tetragonal NaYAsBr in #123 (-3% biaxial strain in the (001) plane) was studied in PBEsol, where its lattice constant a equals 3.922 Å, its lattice constant c equals 6.036 Å, its density equals 4.769 g/cm³, its mean distance to the nearest neighbour equals 2.774 Å, its shortest distance from Na to its first shell of neighbours equals 2.774 Å and its longest distance from Na to its first shell of neighbours equals 3.018 Å.
Within PBEsol, monoclinic Co3Pd in #12 (+1.5% biaxial strain in the (001) plane) is found to have a lattice constant a of 8.925 Å, a lattice constant b of 5.177 Å, a lattice constant c of 4.338 Å, a density of 9.964 g/cm³, a mean distance to the nearest neighbour of 2.448 Å and a shortest distance from Co to its first shell of neighbours of 2.407 Å.
hexagonal Ba3Mo2MnO9 in #194 was studied in PBE+U, where its lattice constant a equals 5.953 Å and its lattice constant c equals 14.10 Å.
monoclinic Be5Fe2Al4 in #12 was studied in PBE, where its lattice constant a equals 7.536 Å, its lattice constant b equals 4.372 Å, its lattice constant c equals 7.810 Å, its density equals 3.529 g/cm³, its mean distance to the nearest neighbour equals 2.306 Å and its β of the conventional cell equals 104.5 °.
Within PBE, cubic Mn3S4 in #227 (+3.6% biaxial strain in the (111) plane) is found to have a lattice constant a of 10.15 Å, a density of 3.734 g/cm³, a mean distance to the nearest neighbour of 2.379 Å, a shortest distance from S to its first shell of neighbours of 2.332 Å and a longest distance from S to its first shell of neighbours of 2.469 Å.
Within PBEsol, TiW in Cmmm (-2% biaxial strain in the (001) plane) is found to have a lattice constant a of 3.076 Å, a lattice constant b of 4.417 Å, a lattice constant c of 4.521 Å, a density of 12.53 g/cm³, a mean distance to the nearest neighbour of 2.691 Å and a shortest distance from W to its first shell of neighbours of 2.691 Å.
In experiments on PtCu3 (Pm-3m), a = 3.68 Å (cP4). cubic PtCu3 in #221 was studied in PBE, where its lattice constant a equals 3.728 Å, its density equals 12.36 g/cm³ and its mean distance to the nearest neighbour equals 2.636 Å.
cubic K2AuSbCl6 in #225 was studied in r2SCAN, where its lattice constant a equals 10.57 Å, its density equals 3.429 g/cm³ and its mean distance to the nearest neighbour equals 2.857 Å.
Within PBE+D3(BJ), orthorhombic ordered W0.75Mo0.25S2 in #44 (-1% biaxial strain in the (010) plane) is found to have a lattice constant a of 3.121 Å, a lattice constant b of 24.31 Å, a lattice constant c of 5.406 Å, a density of 7.319 g/cm³, a mean distance to the nearest neighbour of 2.398 Å and a shortest distance from Mo to its first shell of neighbours of 2.395 Å.
AlBAsSb in R3m (+1.5% biaxial strain in the (0001) plane) was studied in r2SCAN, where its lattice constant a equals 3.928 Å, its lattice constant c equals 19.54 Å, its density equals 4.473 g/cm³, its mean distance to the nearest neighbour equals 2.339 Å, its shortest distance from B to its first shell of neighbours equals 2.276 Å and its longest distance from B to its first shell of neighbours equals 2.351 Å.
orthorhombic ordered Hf0.5Zr0.25Ti0.25O2 in #21 (+0.8% uniaxial strain along [001]) was studied in r2SCAN, where its lattice constant a equals 5.543 Å, its lattice constant b equals 10.31 Å, its lattice constant c equals 5.620 Å, its density equals 6.452 g/cm³, its mean distance to the nearest neighbour equals 2.008 Å and its shortest distance from Ti to its first shell of neighbours equals 1.960 Å.
hexagonal WSiC2 in #186 was studied in PBE, where its lattice constant a equals 3.108 Å, its lattice constant c equals 11.26 Å, its density equals 8.316 g/cm³, its mean distance to the nearest neighbour equals 1.940 Å, its shortest distance from Si to its first shell of neighbours equals 1.883 Å and its longest distance from Si to its first shell of neighbours equals 1.959 Å.
When La2BiO2 (I4/mmm) is measured, a = 4.084 Å (powder). tetragonal La2BiO2 in #139 was studied in r2SCAN, where its lattice constant a equals 4.074 Å, its lattice constant c equals 14.22 Å, its density equals 7.299 g/cm³ and its mean distance to the nearest neighbour equals 2.639 Å.
orthorhombic Ag5CuSn2 in #25 (-2.4% uniaxial strain along [100]) was studied in PBE, where its lattice constant a equals 4.669 Å, its lattice constant b equals 5.952 Å, its lattice constant c equals 5.360 Å, its density equals 9.368 g/cm³, its mean distance to the nearest neighbour equals 2.898 Å and its shortest distance from Sn to its first shell of neighbours equals 2.896 Å.
Within LDA, trigonal ordered Sn0.25Si0.25Ge0.5 in #156 (-1.5% uniaxial strain along [11-20]) is found to have a lattice constant a of 4.081 Å, a lattice constant c of 6.754 Å, a density of 5.029 g/cm³, a mean distance to the nearest neighbour of 2.447 Å, a shortest distance from Si to its first shell of neighbours of 2.397 Å and a longest distance from Si to its first shell of neighbours of 2.531 Å.
Within PBEsol, rhombohedral Cd2TiSnO6 in #146 is found to have a lattice constant a of 5.380 Å, a lattice constant c of 14.88 Å, a density of 6.508 g/cm³, a mean distance to the nearest neighbour of 2.025 Å, a shortest distance from Ti to its first shell of neighbours of 1.910 Å and a longest distance from Ti to its first shell of neighbours of 2.069 Å.
Within r2SCAN, hexagonal TaNbCo3Cu3 in #187 (+1.2% biaxial strain in the (11-20) plane) is found to have a lattice constant a of 5.241 Å, a lattice constant c of 4.252 Å, a density of 10.65 g/cm³, a mean distance to the nearest neighbour of 2.510 Å, a shortest distance from Co to its first shell of neighbours of 2.490 Å and a longest distance from Co to its first shell of neighbours of 2.714 Å.
hexagonal ReSSe in #186 (at 2 GPa) was studied in PBE+D3(BJ), where its lattice constant a equals 3.107 Å, its lattice constant c equals 12.39 Å, its density equals 9.528 g/cm³, its mean distance to the nearest neighbour equals 2.433 Å, its shortest distance from Se to its first shell of neighbours equals 2.573 Å and its longest distance from Se to its first shell of neighbours equals 2.573 Å.
Within PBEsol, hexagonal Ni3AgCuIn in #187 is found to have a lattice constant a of 4.248 Å, a lattice constant c of 5.088 Å, a density of 9.654 g/cm³, a mean distance to the nearest neighbour of 2.483 Å, a shortest distance from Cu to its first shell of neighbours of 2.453 Å and a longest distance from Cu to its first shell of neighbours of 2.763 Å.
Within PBEsol, Ta2Nb2Si3Ge in Pm (-0.75% biaxial strain in the (001) plane) is found to have a lattice constant a of 4.882 Å, a lattice constant b of 3.204 Å, a lattice constant c of 8.071 Å, a density of 9.268 g/cm³, a mean distance to the nearest neighbour of 2.652 Å and a shortest distance from Ta to its first shell of neighbours of 2.641 Å.
monoclinic Ge5SnSiC5 in #6 (-0.5% uniaxial strain along [010]) was studied in PBEsol, where its lattice constant a equals 6.163 Å, its lattice constant b equals 3.233 Å, its lattice constant c equals 8.340 Å, its density equals 5.698 g/cm³, its mean distance to the nearest neighbour equals 1.928 Å and its shortest distance from C to its first shell of neighbours equals 1.563 Å.
Within PBE+U, CaMnNiO4 in Pmmn is found to have a lattice constant a of 5.838 Å, a lattice constant b of 11.05 Å and a lattice constant c of 5.179 Å.
Within PBEsol, tetragonal Au2Ag3Cu3 in #99 is found to have a lattice constant a of 3.956 Å, a lattice constant c of 7.555 Å, a density of 12.76 g/cm³ and a mean distance to the nearest neighbour of 2.659 Å.
Within PBEsol, orthorhombic ordered ZnS0.5Se0.25Te0.25 in #25 (-1% biaxial strain in the (010) plane) is found to have a lattice constant a of 3.940 Å, a lattice constant b of 4.012 Å, a lattice constant c of 11.02 Å, a density of 5.074 g/cm³, a mean distance to the nearest neighbour of 2.391 Å and a shortest distance from Se to its first shell of neighbours of 2.426 Å.